Computed values

PdCo2Ta (#166); r²SCAN; maximum local magnetic moment: 1.24 μB; magnetic polarization J: 0.00 T; magnitude of the spin polarization at the Fermi level: 0.00 %; FM stabilisation energy against the most favourable competing order: -5 meV per magnetic atom
Ti2VO4 (C2/m); r²SCANh; maximum local magnetic moment: 2.09 μB; magnetic polarization J: 0.00 T; FM stabilisation energy against the most favourable competing order: -28 meV per magnetic atom
alpha-VNaO2; r²SCAN (remark: the magnetic order is undecided); maximum local magnetic moment: 1.46 μB; magnetic polarization J: 0.00 T; vs lab value: VNaO2 (C2/m): ordered moment 0.98 μB (powder, for V)
IrInO4 (#13); r²SCAN; maximum local magnetic moment: 0.70 μB; magnetic polarization J: 0.00 T; magnitude of the spin polarization at the Fermi level: 0.00 %; FM stabilisation energy against the most favourable competing order: -17 meV per magnetic atom
spinel Co3Se4 (Fd-3m); r²SCAN+rVV10 (remark: the magnetic order is undecided); maximum local magnetic moment: 1.99 μB; magnetic polarization J: 0.00 T
Gd3SbO7 (#63); r²SCAN (remark: the magnetic order is undecided); maximum local magnetic moment: 6.88 μB; magnetic polarization J: 0.00 T; FM stabilisation energy against the most favourable competing order: -3 meV per magnetic atom
V25O32 (P1); r²SCAN+U; maximum local magnetic moment: 2.12 μB; magnetic polarization J: 0.00 T; FM stabilisation energy against the most favourable competing order: -125 meV per magnetic atom
AuNb (#129); r²SCAN (remark: the magnetic order is undecided); maximum local magnetic moment: 0.40 μB; magnetic polarization J: 0.00 T; magnitude of the spin polarization at the Fermi level: 0.00 %; FM stabilisation energy against the most favourable competing order: -3 meV per magnetic atom
OsYSr2O6 (#128); r²SCAN; maximum local magnetic moment: 1.36 μB; magnetic polarization J: 0.00 T; FM stabilisation energy against the most favourable competing order: -68 meV per magnetic atom; vs lab value: OsYSr2O6 (P21/c): ordered moment 1.91 μB (for Os, by neutron diffraction)
W5Li7O16 (#1); r²SCAN+U+rVV10; maximum local magnetic moment: 0.58 μB; magnetic polarization J: 0.00 T
Nb2BiO6 (#12); r²SCAN; maximum local magnetic moment: 0.19 μB; magnetic polarization J: 0.00 T; magnitude of the spin polarization at the Fermi level: 0.00 %; FM stabilisation energy against the most favourable competing order: -7 meV per magnetic atom
Mn2Rh (I4/mmm); r²SCAN; maximum local magnetic moment: 3.80 μB; magnetic polarization J: 0.00 T; magnitude of the spin polarization at the Fermi level: 0.00 %; FM stabilisation energy against the most favourable competing order: -275.5 meV per magnetic atom
RuHfSr2O6 (#87); r²SCAN; maximum local magnetic moment: 1.13 μB; magnetic polarization J: 0.18 T; magnitude of the spin polarization at the Fermi level: 100 %; FM stabilisation energy against the most favourable competing order: 21 meV per magnetic atom
LaNiO4 (#14); r²SCAN; maximum local magnetic moment: 0.79 μB; magnetic polarization J: 0.00 T; FM stabilisation energy against the most favourable competing order: -16 meV per magnetic atom
SnMnSr2O6 (#225); r²SCAN+U; maximum local magnetic moment: 2.58 μB; magnetic polarization J: 0.00 T; FM stabilisation energy against the most favourable competing order: -10 meV per magnetic atom
Co3Lu2Si5 (#15); r²SCAN (remark: the magnetic order is undecided); maximum local magnetic moment: 0.56 μB; magnetic polarization J: 0.00 T; magnitude of the spin polarization at the Fermi level: 0.00 %; FM stabilisation energy against the most favourable competing order: -4 meV per magnetic atom
FeMg2BiO6 (#146); r²SCAN; maximum local magnetic moment: 3.85 μB; magnetic polarization J: 0.00 T; FM stabilisation energy against the most favourable competing order: -25 meV per magnetic atom
Al3FeLu2 (#166); r²SCAN; maximum local magnetic moment: 2.72 μB; magnetic polarization J: 0.27 T; magnitude of the spin polarization at the Fermi level: 18 %; FM stabilisation energy against the most favourable competing order: 7 meV per magnetic atom
Mo2MgO4 (#227); r²SCAN+U+rVV10; maximum local magnetic moment: 1.74 μB; magnetic polarization J: 0.00 T; FM stabilisation energy against the most favourable competing order: -229 meV per magnetic atom
Pd3Co13 (#38); r²SCAN; maximum local magnetic moment: 2.03 μB; magnetic polarization J: 1.57 T; magnitude of the spin polarization at the Fermi level: 67 %; FM stabilisation energy against the most favourable competing order: 70.8 meV per magnetic atom
FeCsF3 (#15); r²SCAN+U; maximum local magnetic moment: 3.46 μB; magnetic polarization J: 0.19 T; FM stabilisation energy against the most favourable competing order: -18 meV per magnetic atom; vs lab value: FeCsF3 (6H hexagonal perovskite, P63/mmc): saturation moment per atom 0.262 μB (4.2 K)
VMg2O3 (#71); r²SCAN+U; maximum local magnetic moment: 2.18 μB; magnetic polarization J: 0.00 T; FM stabilisation energy against the most favourable competing order: -172.8 meV per magnetic atom
VBi2O5 (#15); r²SCAN+U (remark: the magnetic order is undecided); maximum local magnetic moment: 0.69 μB; magnetic polarization J: 0.10 T; FM stabilisation energy against the most favourable competing order: 0.0 meV per magnetic atom
TiHf3N4 (#221); r²SCAN; maximum local magnetic moment: 0.24 μB; magnetic polarization J: 0.00 T; magnitude of the spin polarization at the Fermi level: 0.00 %; FM stabilisation energy against the most favourable competing order: -13 meV per magnetic atom